When KMnFeSe3 (C2221) is calculated with DFT-r2SCAN, the net spin moment is 0.00 μB per atom. When TlBiSe2 (R-3m) is calculated with DFT-HSE06, the net spin moment is 0.00 μB per atom. We ran HSEsol on RbAu (rubidium auride) (P6_3/mmc) and found that its net spin moment is 0.00 μB per atom. When Rb2CoCl6 (Fm-3m) is calculated with r2SCAN+U (remark: the magnetic order is undecided), the net spin moment is 0.11 μB per atom. We ran r2SCAN+U on VReF6 (R-3) and found that its net spin moment is 0.00 μB per atom. We ran HSEsol on BiTh3Se4Br (Pm) and found that its net spin moment is 0.00 μB per atom. We ran DFT-HSE06 on BaY2F8 (C2/m) and found that its net spin moment is 0.00 μB per atom. We ran r2SCAN+U on NdMnReO6 (P2_1) (remark: 4f moments left out) and found that its net spin moment is 0.00 μB per atom. We ran r2SCAN+rVV10 on CoO2 (cobalt dioxide) (Pnma) and found that its net spin moment is 0.00 μB per atom. When K4Mn7As6 (P-4m2) is calculated with DFT-r2SCAN, the net spin moment is 0.29 μB per atom. When FeCr2Te4 (C2/m) is calculated with DFT-PBE, the net spin moment is 0.00 μB per atom. When Mn3FeSi6 (P2) is calculated with DFT-r2SCAN, the net spin moment is 0.02 μB per atom. We ran r2SCAN+rVV10 on Li4La3Ge4 (Immm) and found that its net spin moment is 0.00 μB per atom. When Li5Mn3O8 (C2/m) is calculated with r2SCAN+U+rVV10 (remark: the magnetic order is undecided), the net spin moment is 0.62 μB per atom. We ran DFT-PBE on Ba4Mo3O13 (I-43m) and found that its net spin moment is 0.00 μB per atom. We ran DFT-r2SCAN on Ta2O5 (I-4m2) and found that its net spin moment is 0.00 μB per atom. We ran r2SCAN+rVV10 on BiAuS2 (C2/c) and found that its net spin moment is 0.00 μB per atom. We ran r2SCAN+U+rVV10 on Aurivillius phase Bi2CoO2F4 (I4/mmm) and found that its net spin moment is 0.00 μB per atom. When P2TeO7 (Cc) is calculated with DFT-r2SCAN, the net spin moment is 0.00 μB per atom. When Sr3Ti4F18 (P-1) is calculated with DFT-r2SCAN (remark: the magnetic order is undecided), the net spin moment is 0.16 μB per atom. When UB (Cmcm) is calculated with DFT-PBE, the net spin moment is 0.00 μB per atom. We ran DFT-r2SCAN on Cs2CdHfO4 (P2/m) and found that its net spin moment is 0.00 μB per atom. When CsV2O5 (Ama2) is calculated with r2SCAN+U, the net spin moment is 0.00 μB per atom. We ran r2SCAN+rVV10 on KMnScSe3 (Cmcm) and found that its net spin moment is 0.00 μB per atom. We ran HSEsol on CdGa2SiN4 (I-4) and found that its net spin moment is 0.00 μB per atom. When NaCoGeO4 (P2_1/m) is calculated with DFT-r2SCAN, the net spin moment is 0.00 μB per atom. We ran DFT-r2SCAN on KTlAl2O4 (R-3) and found that its net spin moment is 0.00 μB per atom. When Eu3Pt3Si2P (P-62m) is calculated with r2SCAN+rVV10 (remark: the magnetic order is undecided), the net spin moment is 2.27 μB per atom. We ran DFT-r2SCAN on HgFe2S4 (I-42m) and found that its net spin moment is 0.00 μB per atom. When CaMnCoSi2 (P4/nmm) is calculated with DFT-r2SCAN, the net spin moment is 0.00 μB per atom. As measured, TiFeCoSi (F-43m) has a saturation moment per atom of 0.3108 μB (magnetometry). When TiFeCoSi (P4/nmm) is calculated with DFT-r2SCAN, the net spin moment is 0.25 μB per atom. We ran r2SCAN+rVV10 on (H3O)2KAl3F12 (R-3m) and found that its net spin moment is 0.00 μB per atom.